Sc2NiSn6 (Cmmm) by DFT-r2SCAN => calculated band gap 0.00 eV
Ba2CoSbO6 (P4/mmm) by DFT-r2SCAN => calculated band gap 0.94 eV
Na<sub>3</sub>PO<sub>4</sub> (#31) by DD-r2SCANH => calculated band gap 8.73 eV
Zn<sub>3</sub>As<sub>2</sub> (#224) by DFT-HSE06 => calculated band gap 0.00 eV [measured: Zn3As2 (α): band gap = 0.93 eV (298 K)]
YbTe (#194) by DFT-PBE => calculated band gap 0.00 eV [measured: YbTe (rock salt, Fm-3m): band gap = 1.8 eV]
ordered Cs<sub>0.5</sub>Rb<sub>1.5</sub>O (#166) by DFT-HSE06 => calculated band gap 1.18 eV
TlSrF3 (P4/nmm) by DFT-HSE06 => calculated band gap 4.92 eV
BaSi<sub>2</sub>S<sub>5</sub> (#122), start: r²SCAN by GW (G0W0@r2SCAN) => calculated band gap 4.81 eV
NiAl (#198) by DFT-r2SCAN => calculated band gap 0.00 eV [measured: NiAl (CsCl structure, Pm-3m): band gap = 0 eV (metallic, no gap)]
PtInAl (P4/nmm) by DFT-r2SCAN => calculated band gap 0.00 eV
Yb<sub>2</sub>AlTaO<sub>6</sub> (#14) by DFT-HSE06 => calculated band gap 2.12 eV
CsVF<sub>3</sub> (#194) by DFT-PBE => calculated band gap 1.54 eV
K<sub>2</sub>NiCl<sub>6</sub> (#164) by r2SCAN+rVV10 => calculated band gap 0.70 eV
FeWN<sub>2</sub> (#194) by DFT-HSE06 => calculated band gap 0.64 eV
YRu<sub>2</sub>P<sub>2</sub> (#139) by DFT-PBE => calculated band gap 0.00 eV
RbBeSbF<sub>6</sub> (#4) by DFT-HSE06 => calculated band gap 6.77 eV
K<sub>3</sub>PbF<sub>7</sub> (#8) by DFT-r2SCAN => calculated band gap 3.51 eV
Sc2Pd6B (P4/mmm) by DFT-r2SCAN => calculated band gap 0.00 eV
CrV<sub>3</sub>Se<sub>3</sub>S (#1) by DFT-HSE06 => calculated band gap 1.66 eV
AgBiO<sub>2</sub> (#15) by DFT-HSE06 => calculated band gap 2.40 eV
RbPoF<sub>5</sub> (#107) by G0W0 with spin-orbit coupling => calculated band gap 8.88 eV
MgBe2O3 (Cmc21) by DFT-HSE06 => calculated band gap 7.24 eV
CuMg<sub>3</sub>Ni<sub>3</sub>O<sub>8</sub> (#2) by DFT-r2SCAN => calculated band gap 0.00 eV
AgCuF<sub>4</sub> (#14) by r2SCANh => calculated band gap 1.19 eV
FrCrF<sub>4</sub> (#189) by r2SCAN+U+rVV10 => calculated band gap 3.24 eV
chalcopyrite ZnSiAs<sub>2</sub> (#122) by G0W0 with spin-orbit coupling => calculated band gap 1.86 eV [measured: band gap = 1.74 eV]
CaSiO<sub>2</sub>(OH)<sub>2</sub> (#43) by r2SCAN+rVV10 => calculated band gap 4.98 eV
NaInTe<sub>2</sub> (#122), start: r²SCAN by GW (G0W0@r2SCAN) => calculated band gap 2.57 eV
NaBa<sub>4</sub>Bi<sub>3</sub>O<sub>12</sub> (#229) by DFT-r2SCAN => calculated band gap 1.12 eV
RbKO (#216) by DFT-r2SCAN => calculated band gap 1.99 eV
SnBr2 (Pnnm) by DFT-r2SCAN => calculated band gap 1.89 eV [measured: SnBr2 (Pnma): band gap = 3.5 eV (single crystal, 300 K, optical absorption)]
Cs<sub>2</sub>TlBiI<sub>6</sub> (#225) by DFT-HSE06 => calculated band gap 1.71 eV